Simulation summary

[PET-OMat-S (machine-learned potential)] WNi6Zn (No. 123), -1% biaxial strain in the (001) plane (remark: without LO-TO splitting): highest phonon wavenumber at q = 0 (without LO–TO splitting) = 278 cm-1
[rVV10] NbSe2IBr (No. 2) (remark: without LO-TO splitting): highest phonon wavenumber at q = 0 (without LO–TO splitting) = 316 cm-1
[HSE12s] Ta5Fe (No. 123) (remark: doubtful: it relaxed to a cell whose proportions differ from the given one's by over 8%; without LO-TO splitting): highest phonon wavenumber at q = 0 (without LO–TO splitting) = 227 cm-1
[GGA-PBEsol] Li2CaOS (No. 123) (remark: without LO-TO splitting): highest phonon wavenumber at q = 0 (without LO–TO splitting) = 502 cm-1
[GGA-PBEsol] HfNi6Al (P-6m2) (remark: without LO-TO splitting): highest phonon wavenumber at q = 0 (without LO–TO splitting) = 309 cm-1
[PET-OMat-S (machine-learned potential)] TiRuNiAl (F-43m), on the lattice of TiFeNiAl (remark: without LO-TO splitting): highest phonon wavenumber at q = 0 (without LO–TO splitting) = 356 cm-1
[GGA-PBEsol] ordered PbS0.5Se0.5 (No. 141) (remark: without LO-TO splitting): highest phonon wavenumber at q = 0 (without LO–TO splitting) = 178 cm-1
[PET-OMat-S (machine-learned potential)] indium(III) oxide (No. 12) (remark: without LO-TO splitting): highest phonon wavenumber at q = 0 (without LO–TO splitting) = 602 cm-1; vs measured: In2O3 (cubic bixbyite, Ia-3): highest zone-centre phonon = 628 cm⁻¹ (powder, 300 K, Raman scattering)
[BEEF-vdW] B1 niobium monocarbide, +2.25% uniaxial strain along [111], other dimensions held (remark: without LO-TO splitting): highest phonon wavenumber at q = 0 (without LO–TO splitting) = 489 cm-1; vs measured: unstrained NbC (Fm-3m): zone-centre TO phonon = 17 THz (zone-centre optical mode, TO and LO not distinguished)
[MACE-MPA-0 (machine-learned potential)] AlHf2Ti (No. 123), on the lattice of HgHf2Ti (remark: without LO-TO splitting): highest phonon wavenumber at q = 0 (without LO–TO splitting) = 211 cm-1
[GGA-PBEsol] Ca2PdO4 (Cmmm) (remark: without LO-TO splitting): highest phonon wavenumber at q = 0 (without LO–TO splitting) = 530 cm-1
[BEEF-vdW] MgAu2Sn (No. 123) (remark: without LO-TO splitting): highest phonon wavenumber at q = 0 (without LO–TO splitting) = 176 cm-1
[GGA-PBEsol] Ta2TiSi3C6 (No. 156) (remark: without LO-TO splitting): highest phonon wavenumber at q = 0 (without LO–TO splitting) = 769 cm-1
[PET-OMat-S (machine-learned potential)] FeB-type manganese monoboride (No. 62), +1% biaxial strain in the (100) plane (remark: without LO-TO splitting): highest phonon wavenumber at q = 0 (without LO–TO splitting) = 737 cm-1
[HSE] In4NAs3 (Amm2), -0.75% biaxial strain in the (001) plane (remark: without LO-TO splitting): highest phonon wavenumber at q = 0 (without LO–TO splitting) = 448 cm-1
[GGA-PBEsol] CdHg2S3 (No. 156) (remark: without LO-TO splitting): highest phonon wavenumber at q = 0 (without LO–TO splitting) = 283 cm-1